compound; symmetry; case; functional; remark; result; observed
Au3Cd2; C2/m; -; DFT-PBEsol; -; atomic volume 17.9 A^3/atom; -
BaCaSn2O6; I-42m; -; DFT-PBEsol; doubtful; hole effective mass (harmonic mean over directions) 1.410 m0; -
Sr2TiFeO6; Fm-3m; +1.5% uniaxial strain along [110]; DFT (r2SCAN); -; atomic volume 11.4 A^3/atom; -
PtNi2Fe3; P3m1; on the lattice of CoNi2Fe3; DFT-PBEsol; -; calculated bandgap 0.00 eV; -
Sn2Ge3SiN8; Cm; +2.4% uniaxial strain along [001]; DFT-PBEsol; -; me* 0.17 m0; -
PtPdSi2; P21/m; -; SCAN; -; calculated bandgap 0.00 eV; -
paraelectric LN; -; -1.5% biaxial strain in the (11-20) plane; DFT-PBEsol; -; calculated bandgap 2.58 eV; unstrained LiNbO3 (R3c): band gap 4.0 eV (approximate)
TaNbC2; P-6m2; +1.6% biaxial strain in the (0001) plane; DFT-PBE; -; "electronic DOS in a window of about ±0.2 eV centered on the Fermi energy 0.425 states/eV per atom; Fermi-surface average of vF 6.363 10⁵ m/s"; -
bismuth orthotantalate; Cmmm; on the lattice of BiVO4; DFT-PBEsol; -; calculated Eg (direct) 1.123 eV; unstrained BiTaO4 (P-1): band gap 3.06 eV (powder, UV-vis diffuse reflectance)
Cd2SeTe; R3m; -; DFT (r2SCAN); -; atomic volume 32.0 A^3/atom; -
SnPbO2; Cmc21; +1.5% biaxial strain in the (001) plane; rev-vdW-DF2; -; "hole effective mass (harmonic mean over directions) 1.616 m0; energy difference ΔE with respect to the unstrained lattice 2.082 meV per atom; mean in-plane stress (negative in compression) 1.381 GPa"; -
pyrite iron disulphide; -; -; BLYP; doubtful; hole effective mass (harmonic mean over directions) 1.987 m0; -
Sc5InN6; P2/m; +1% uniaxial strain along [010]; DFT (r2SCAN); -; me* 0.33 m0; -
SmPtGa3; I-4m2; -; SevenNet-l3i5 (machine-learned potential); not the ground state; atomic volume 19.0 A^3/atom; -
TiNiCu2Al8; P422; +2.4% biaxial strain in the (110) plane, other dimensions held; DFT-PBEsol; -; "electronic DOS in a window of about ±0.4 eV centered on the Fermi energy 0.460 states/eV per atom; energy difference ΔE with respect to the unstrained lattice 11.24 meV per atom; mean in-plane stress (negative in compression) 4.772 GPa"; -
HfSnO4; P-4m2; at 3 GPa; DFT (LDA); -; atomic volume 10.7 A^3/atom; -
hexagonal cadmium(II) telluride; P63mc; -; optB86b-vdW; doubtful: it includes the strain energy of another functional's geometry; enthalpy of formation -0.36 eV atom⁻¹; CdTe (F-43m): formation enthalpy -102.6 kJ/mol (298 K)
Hf4TiC2N3; R3m; -0.75% uniaxial strain along [0001]; DFT (r2SCAN); -; "length of lattice vector a 3.214 Å; length of lattice vector c 38.65 Å; density ρ 11.93 g/cm3; average nearest-neighbour interatomic distance 2.237 Å; shortest bond length from Ti to its first coordination sphere 2.187 Å; longest Ti bond length in the first coordination shell 2.215 Å"; -
WMo5C6; Amm2; -; DFT-PBEsol; -; "length of lattice vector a 5.622 Å; b-axis length 2.898 Å; length of lattice vector c 15.03 Å; density ρ 9.978 g/cm3; average nearest-neighbour interatomic distance 2.182 Å; shortest bond length from Mo to its first coordination sphere 2.182 Å"; -
Ti2Nb5; C2/m; -1% biaxial strain in the (001) plane; DFT-PBE; -; "electronic DOS in a window of about ±0.2 eV centered on the Fermi energy 1.555 states/eV per atom; energy difference ΔE with respect to the unstrained lattice 2.148 meV per atom; mean in-plane stress (negative in compression) -1.993 GPa"; -
CaSrRu2O6; Fm-3m; -; BLYP; -; net magnetization 0.34 Bohr magnetons per atom; -
CaPb2PSb; P3m1; -; PET-MAD-S 1.6 (machine-learned potential); -; softest optical mode frequency at q = 0 (negative if unstable) 35.63 cm^-1; -
HgZnS2; P63mc; -; PET-OMAD-S (machine-learned potential); without LO-TO splitting; highest phonon wavenumber at q = 0 (without LO–TO splitting) 327 cm^-1; -
Pb3S2Se; P-3m1; -; DFT-PBEsol; -; enthalpy of formation -0.55 eV atom⁻¹; -